When Nb3Mo3C2N4 (P-3m1) is calculated with r²SCAN, the E_f is -0.49 eV atom⁻¹.

When a nanosheet of InOCl (indium oxychloride) (biaxial in-plane strain ε = +1.2%) is calculated with GGA-PBE, the calculated smallest valence-to-conduction band gap at the same k-point is 2.701 eV.

When trigonal AlB2P3 (P3m1) (+1% axial strain in the [0001] direction) is calculated with GGA-PBE, the mean atomic volume is 14.6 Å³ per atom.

When tetragonal Sn5MgO6 (P4mm) is calculated with LAK, the CBM effective mass is 0.38 m₀.

We ran LDA on hexagonal MgY2Te4 (P-6m2) ((0001) biaxial strain, ε = +2%) (remark: without LO-TO splitting) and found that its highest-frequency Γ mode without LO–TO splitting is 257 cm-1.

We ran LAK on triclinic LiBiV4O12 (P-1) (at 10 gigapascals) (remark: doubtful) and found that its CBM effective mass is 2.58 m₀.

When cubic Lu3Co6Ga2 (Im-3m) is calculated with GGA-PBE, the lattice parameter a is 8.775 Å.

When tetragonal Na4MgTe2Cl2 (I4/mmm) (-0.75% axial strain in the [110] direction) is calculated with GGA-PBE, the mean atomic volume is 26.3 Å³ per atom.

When hexagonal Ca2H3NO6 (P-62m) is calculated with PBEsol+D3(BJ)-ATM, the mean clamped-ion dielectric constant is 3.022, the zero-frequency electronic refractive index (directional average) is 1.738 and the birefringence (ne − no) is -0.105.

We ran PET-OMAD-S (machine-learned potential) on orthorhombic ZrTaC2 (Pmm2) and found that its mean atomic volume is 12.2 Å³ per atom.

When tetragonal PbSiGe2 (P-4m2) is calculated with revPBE, the mean atomic volume is 27.6 Å³ per atom.

When Ga2AlSb3 (I-4m2) is calculated with GGA-PBE, the elastic-constant Debye temperature TD is 259.1 K.

When β-gallium oxide (C2/m) is calculated with PBE+D3, the calculated smallest valence-to-conduction band gap at the same k-point is 2.215 eV. As measured, it has a smallest direct gap of 4.9 eV (β, ARPES).

When Sr2HfTiO6 (P4/m) (-0.75% biaxial strain in the (001) plane) is calculated with MACE-MPA-0 (machine-learned potential), the strain energy is 1.378 meV per atom and the average in-plane stress (σxx + σyy)/2 (tensile > 0) is -2.268 GPa.

We ran PET-MAD-S 1.6 (machine-learned potential) on trigonal TiHf2S6 (P-3m1) (remark: doubtful: it includes the strain energy of another functional's geometry) and found that its E_f is -1.70 eV atom⁻¹.

When orthorhombic CdZnSnO4 (Imma) (-1.5% axial strain in the [100] direction) is calculated with MACE-MPA-0 (machine-learned potential), the strain energy is 0.995 meV per atom and the applied uniaxial stress (σ > 0 for tension) is -1.596 GPa.

We ran r²SCAN on orthorhombic W2Mo (Cmme) ((001) biaxial strain, ε = +3.6%) and found that its mean atomic volume is 16.6 Å³ per atom.

We ran GGA-PBE on AuCrSe2 (P-3m1) and found that its mean atomic volume is 20.0 Å³ per atom.

We ran SevenNet-l3i5 (machine-learned potential) on tetragonal MnAl3N (P4/mmm) (remark: doubtful: it relaxed to a cell whose proportions differ from the given one's by over 8%) and found that its E_f is -0.16 eV atom⁻¹.

When trigonal ordered MnS0.5Se0.5 (P3m1) ((10-10) biaxial strain, ε = +1.6%) is calculated with WC (remark: not the ground state), the net spin moment is 2.46 μ_B/atom.

When monoclinic ordered Hf0.5Zr0.5N (C2/m) (uniaxial strain ∥ [001]: +3%, transverse dimensions constant) is calculated with GGA-PBE, the mean density of states in a window of roughly ±0.2 eV centred on EF is 0.254 states/eV per atom, the strain energy is 15.45 meV per atom and the applied uniaxial stress (σ > 0 for tension) is 13.36 GPa.

We ran PW91 on a nanosheet of NbSe2 (niobium diselenide) and found that its calculated band gap Eg is 0.00 eV.

When tetragonal SrPd2As2 (I4/mmm) (at 2 gigapascals) is calculated with LDA, the lattice parameter a is 4.291 Å, the c lattice constant is 10.10 Å, the calculated density is 8.043 g/cc, the avg. NN distance rNN is 2.651 Å, the distance from palladium to the closest atom in its first coordination shell is 2.498 Å and the longest Pd bond length in the first coordination shell is 2.498 Å. In experiments on SrPd2As2 (ThCr2Si2-type, collapsed tetragonal, I4/mmm) at ambient pressure, a = 4.376, c = 10.167 Å (powder XRD).

When tetragonal Ba2PbSnO6 (P4/mmm) (uniaxial strain ∥ [110]: +1%, transverse dimensions constant) is calculated with r²SCAN+D3(BJ) (remark: doubtful: the average over energy may be far from the value at the Fermi level itself, and can even change the other way), the mean density of states in a window of roughly ±0.2 eV centred on EF is 0.192 states/eV per atom.

When delafossite copper indium oxide (R-3m) ((11-20) biaxial strain, ε = +1.5%) is calculated with GGA-PBEsol, the mean atomic volume is 13.8 Å³ per atom. When unstrained CuInO2 (R-3m) is measured, the volume is 13.60 Å³/atom (diffraction).

We ran GGA-PBE on wurtzite zinc telluride and found that its mean atomic volume is 29.9 Å³ per atom. Measurements on ZnTe (P63mc) find a volume of 27.59 Å³/atom (diffraction).

We ran GGA-PBE on LuTiO2S (P4/mmm) and found that its mean atomic volume is 14.4 Å³ per atom.

We ran LDA on trigonal Ga2CS (P3m1) and found that its mean atomic volume is 15.5 Å³ per atom.

We ran HSE03 on tetragonal Co3Cu3Cd2N2 (P-4m2) ((001) biaxial strain, ε = +2.4%) and found that its net spin moment is 0.47 μ_B/atom.

When wurtzite zinc selenide (P63mc) (-0.5% axial strain in the [0001] direction) is calculated with GGA-PBEsol, the mean atomic volume is 22.3 Å³ per atom. When unstrained ZnSe (P63mc) is measured, the volume is 22.39 Å³/atom (diffraction).

When monoclinic Pt5RuGe2Si (Pm) ((100) biaxial strain, ε = -2%) is calculated with GGA-PBEsol, the calculated band gap Eg is 0.00 eV.

When ReNCl4 (I4) is calculated with r²SCAN+rVV10, the lattice parameter a is 8.185 Å, the c lattice constant is 4.014 Å, the calculated density is 4.224 g/cc, the avg. NN distance rNN is 2.088 Å, the distance from rhenium to the closest atom in its first coordination shell is 1.676 Å and the longest Re bond length in the first coordination shell is 1.676 Å. Experiment gives it a = 8.267, c = 4.051 Å (crystal structure determination).